We ran GGA-PBE on the (0001) facet of Fe₃Ni₂ (R-3m) (8.2 Å slab) and found that its vacuum work function is 3.82 eV.
When Y₂Lu₂S₅O (C2) is calculated with r²SCAN, the cell volume per atom is 22.4 Å³/atom.
We ran GGA-PBEsol on manganese chromite (I4₁md) and found that its lattice parameter a is 5.944 angstrom and its length of lattice vector c is 8.191 angstrom.
When the (1 1 0) facet of HfTi₂N₃ (I4/mmm) (6.5 Å slab) is calculated with r²SCAN, the electronic density of states near the Fermi level (within about 0.2 eV) is 0.354 states/eV per atom.
We ran r²SCAN on a neutral Sb vacancy (site 2 of 2) in CdSb2TiS6 (R3) (30-atom cell, from the pure elements) (remark: doubtful: it includes the strain energy of another functional's geometry) and found that its defect formation energy is 1.74 eV.
We ran PBEsol+D3(BJ) on the (11-20) facet of InAl₂NP₂ (P3m1) (3.7 Å slab) (remark: doubtful: it includes the strain energy of another functional's geometry) and found that its surface energy is 0.57 J m⁻².
We ran RPBE on the (1 1 0) facet of cubic cadmium sulphide (F-43m) (18.7 Å slab) and found that its ionisation energy is 5.91 eV. As measured, CdS (phase not stated) has an ionisation energy of 6.7 eV (single crystal, (110) face, 1x1 surface).
When a neutral Li interstitial in GaAl3O6 (R3) (40-atom cell, from the pure elements) is calculated with PBE+D3(BJ) (remark: doubtful: it includes the strain energy of another functional's geometry), the defect formation energy is 1.98 eV.
We ran GGA-PBE on the (100) surface of Y2AlSnGe2 (C2/m) (10.4 Å film) and found that its vacuum work function is 3.12 eV.
We ran HSE06@PBE on a sheet of Sb2Se3 (Pnma) (2 layers) and found that its theoretical VBM–CBM gap is 1.19 eV. Experimentally, bulk Sb2Se3 (orthorhombic, Pnma) has a band gap of 1.2 eV.
When a neutral Ge vacancy (site 1 of 2) in CuGaGe2O6 (R3) (40-atom cell) is calculated with r²SCAN (remark: doubtful), the electronic density of states near the Fermi level (within about 0.4 eV) is 0.277 states/eV per atom.
We ran LDA on Ta3NbC4 (Pm-3m) and found that its energy of mixing ΔE_mix (reference states: TaC and NbC, both in space group Fm-3m) is -2.284 meV atom⁻¹.
When zinc-blende SiGe (F-43m) is calculated with LDA, the G_VRH is 62.35 GPa, the E_VRH is 150.6 GPa, the elastic stiffness constant C11 is 148.5 GPa, the elastic stiffness constant C12 is 54.39 GPa, the elastic stiffness constant C44 is 75.26 GPa and the Poisson's ratio (Voigt–Reuss–Hill average) is 0.207.
We ran LDA on a sheet of Ti2STe3 and found that its mean nearest-neighbour distance is 2.579 angstrom, its out-of-plane distance between the outermost atoms is 3.666 angstrom, its lattice parameter a is 6.995 angstrom and its average distance between Te and its 3 nearest neighbours is 2.727 angstrom.
We ran r²SCAN on the (0 1 0) facet of NbVO₅ (Cm) (5.5 Å slab) and found that its mean nearest-neighbour distance is 1.732 angstrom, its height difference between the highest and lowest nuclei in the film is 4.986 angstrom and its shortest interatomic distance d_min is 1.589 angstrom.
When NbSi₆C₇ (R3m) is calculated with rev-vdW-DF2 (remark: doubtful: it includes the strain energy of another functional's geometry), the formation energy per atom is -0.15 eV atom⁻¹.
When L12 Fe₃Ni (Pm-3m) is calculated with GGA-PBE, the electronic density of states near the Fermi level (within about 0.2 eV) is 1.350 states/eV per atom, the average band velocity magnitude at EF is 2.664 10⁵ m/s, the spin polarization P close to the Fermi level is 15.53 % and the largest single-site spin moment (m_max) is 1.858 Bohr magnetons.
We ran LDA on the (11-20) facet of K₂Pb₂PSb (P3m1) (8.9 Å slab) and found that its electron affinity χ is 3.45 eV.
When a neutral Te-on-Se antisite (site 1 of 2) in a sheet of MoSeTe (36-atom cell) is calculated with HSE06@PBE (remark: doubtful), the electron affinity χ is 4.62 eV.
When SrMn₂As₂ (P-3m1) is calculated with GGA-PBEsol (remark: not the ground state), the lattice parameter a is 3.948 angstrom and the length of lattice vector c is 7.262 angstrom.
We ran GGA-PBE on bismuth incorporated on the titanium sublattice (site 2 of 2) in SrPbTi₂O₆ (P4mm) (x_Bi = 12.5%) and found that its total magnetization of the cell is 0.999 Bohr magnetons and its largest single-site spin moment (m_max) is 0.165 Bohr magnetons.
We ran GGA-PBEsol on the (11-20) surface of In3Ga2P2As3 (R3m) (8.3 Å film) and found that its surface energy is 0.61 J m⁻².
We ran GGA-PBE on the (1 0 0) facet of CaPd₂P₂ (I4/mmm) (4.1 Å slab) (remark: doubtful: it includes the strain energy of another functional's geometry) and found that its surface energy is 0.99 J m⁻².
We ran GGA-PBE on the (11-20) surface of In2AsSb (P3m1) (6.8 Å film) and found that its theoretical lowest direct band-gap energy E_dir is 1.069 eV. Experimentally, InAs0.50Sb0.50 (alloy, zinc blende, F-43m) has a band gap of 0.11 eV (film, 5 K, magneto-infrared transmission).
When the (0 1 0) facet of MnP-type palladium monosilicide (Pnma) (5.1 Å slab) is calculated with GGA-PBEsol, the surface energy is 1.53 J m⁻².
When a 2D slab of Sb₄Se₃Te₃ is calculated with GGA-PBE (remark: doubtful), the ionisation energy is 4.99 eV.
We ran LDA on a 2D slab of PbTiCl₆ (R3) (2-layer) and found that its theoretical lowest direct band-gap energy E_dir is 1.863 eV.
When the (0 0 1) facet of face-centered cubic gold (22.4 Å slab) is calculated with revPBE, the electronic density of states near the Fermi level (within about 0.2 eV) is 0.269 states/eV per atom.
When the (1 1 0) facet of tantalum carbide (F-43m) (6.7 Å slab) is calculated with LDA, the surface energy is 2.54 J m⁻². Measurements on TaC (phase not stated) find a mean surface energy of 1.29 J/m² (1373 K).
We ran PBE+D3(BJ) on a 2D slab of BiSbSTe₂ (R3m) (1 layer thick) and found that its formation energy per atom is -0.15 eV atom⁻¹.
When CsCl-type LiAg is calculated with PET-OMAD-S (machine-learned potential), the cell volume per atom is 15.0 Å³/atom. When it is measured, the volume is 15.90 Å³/atom (diffraction).
When the (1 0 0) facet of molybdenum diarsenide (I4/mmm) (5.0 Å slab) is calculated with RPBE, the vacuum work function is 4.10 eV.